formula; space group; system; method; remark; result; experimental value
monoclinic Na2Te5; C2/m, No. 12; -; DFT-r2SCAN; -; volume 34 Å³ per atom; -
trigonal InSc2N3; P-3m1, No. 164; -; LAK; -; theoretical band gap 1.6 eV; -
tetragonal CsK2SbO4; I-4, No. 82; -; r2SCAN+D3(BJ); -; volume 22 Å³ per atom; -
orthorhombic AuNb3; Cmmm, No. 65; -; DFT-HSE06; -; theoretical band gap 0.0 eV; AuNb3 (phase not stated): band gap 0 eV (a metal, no gap)
wurtzite BP; P63mc; -; DFT-r2SCAN; -; "elastic constant C44 145.2 GPa; Poisson's ratio (Hill average) 0.116; longitudinal speed of sound in a polycrystal 11.66 km/s; transverse speed of sound in a polycrystal 7.681 km/s; elastic Debye temperature 1105 K"; BP (F-43m): Poisson's ratio 0.19, Debye temperature 985 K
rhombohedral ordered Mg0.4Hg0.6Se0.6Te0.4; R3m, No. 160; (0001) plane strained biaxially by +3%; DFT-PBEsol; without LO-TO splitting; top optical phonon 291 cm⁻¹; -
orthorhombic RuWNbTi; Pmmm, No. 47; -; r2SCAN+SOC; -; energy of formation -0.3 eV per atom; -
orthorhombic ordered Ga0.5Al0.5N; Pmmn, No. 59; (100) plane strained biaxially by -1%; evGW0@PBEsol; -; theoretical band gap 3.8 eV; -
tetragonal GaBa2O3Cl; P4/nmm, No. 129; same cell size and shape as Ba2ScO3Cl; DFT-PBEsol; -; "lowest optical phonon at the zone centre (negative if imaginary) -44.89 cm⁻¹; mean electronic relative permittivity 4.435; long-wavelength refractive index (mean over directions) 2.106; birefringence (extraordinary less ordinary index) -0.106"; -
rhombohedral W2Sr2BaO9; R3m, No. 160; -; DFT-PBEsol; -; energy of formation -2.8 eV per atom; -
tetragonal Ga2PN; P4/mmm, No. 123; -; DFT-HSE06; -; density of states within about 0.4 eV of the Fermi level 0.299 states/eV per atom; -
HfGa2; Cmcm; -; DFT-r2SCAN; -; "density 9.921 g/cm³; mean distance to the nearest neighbour 2.721 Å; lattice constant a 3.983 Å; lattice constant b 14.12 Å; lattice constant c 3.786 Å; mean distance from the Ga site to its first shell of neighbours 2.803 Å"; -
trigonal ordered Zr0.5Hf0.5S1.5Se0.5; P3m1, No. 156; -; rVV10; -; energy of formation -1.6 eV per atom; -
tetragonal ZnMg5Se; P4/mmm, No. 123; -; DFT-r2SCAN; -; "density 2.878 g/cm³; mean distance to the nearest neighbour 2.963 Å; lattice constant a 4.372 Å; lattice constant c 8.027 Å; mean distance from the Mg site to its first shell of neighbours 3.013 Å"; -
trigonal GaGeIO6; P312, No. 149; same cell size and shape as GaPbIO6; sX-LDA; -; theoretical smallest direct gap 3.210 eV; -
orthorhombic ordered AlP0.75As0.25; Amm2, No. 38; (010) plane strained biaxially by -3%; SCAN0; -; theoretical smallest direct gap 2.520 eV; -
hexagonal Ga3Ru2La; P6/mmm, No. 191; -; DFT (LDA); -; theoretical band gap 0.0 eV; -
monoclinic ordered Al0.25In0.75P0.25As0.25Sb0.5; Cm, No. 8; -; DFT-HSE06; -; theoretical band gap 0.6 eV; -
AlB3P4; R3m; -; DFT-HSE06; -; theoretical band gap 0.5 eV; -
Ca8N2Bi2TeSe; Amm2; -; DFT-PBEsol; -; volume 25 Å³ per atom; -
rhombohedral MoCl3; R-3c, No. 167; -; r2SCANh; -; net moment 0.0 μB per atom; -
tetragonal GaPtLaMg2; I4mm, No. 107; -; DFT-PBEsol; -; "density of states within about 0.2 eV of the Fermi level 0.604 states/eV per atom; Drude plasma energy (mean over directions) 4.912 eV; Drude plasma energy (in the basal plane) 5.282 eV; Drude plasma energy (along c) 4.071 eV; resistivity times mean free path, ρλ (mean over directions) 12.19 10⁻¹⁶ Ω m²; resistivity times mean free path, ρλ (in the basal plane) 10.36 10⁻¹⁶ Ω m²"; -
hexagonal VTaB4; P6/mmm, No. 191; 2:2 superlattice; HISS+SOC; -; theoretical band gap 0.0 eV; -
monoclinic ordered Ge0.5Si1.5C3; Cm, No. 8; at 10 GPa; DFT-PBEsol; -; lowest optical phonon at the zone centre (negative if imaginary) 148.4 cm⁻¹; -
cubic GaMg3C; Pm-3m, No. 221; -; SevenNet-l3i5 (machine-learned potential); -; energy of formation 0.1 eV per atom; -
NbRu2Ti; Fm-3m; -; AM05+SOC; -; "density of states within about 0.2 eV of the Fermi level 0.995 states/eV per atom; mean Fermi velocity 3.109 10⁵ m/s"; -
orthorhombic VZr3C4; Cmmm, No. 65; -; DFT-PBEsol; -; bulk modulus 249 GPa; -
MgVRu2; P4/mmm; -; MS-PBEl; -; volume 14 Å³ per atom; -
tetragonal MnNa2GeS4; I-4, No. 82; -; DFT-PBEsol; -; net moment 0.0 μB per atom; -
monoclinic C3BrN; P2_1/m, No. 11; -; PET-OMAD-S+D3(BJ) (machine-learned potential); -; lowest optical phonon at the zone centre (negative if imaginary) 40.85 cm⁻¹; -
tetragonal CdLi2SiTe4; I-42m, No. 121; -; DFT-PBEsol; -; energy of formation -0.5 eV per atom; -
L12 Pt3In; Pm-3m; -; HISS; -; volume 16 Å³ per atom; volume 15.86 Å³/atom (diffraction)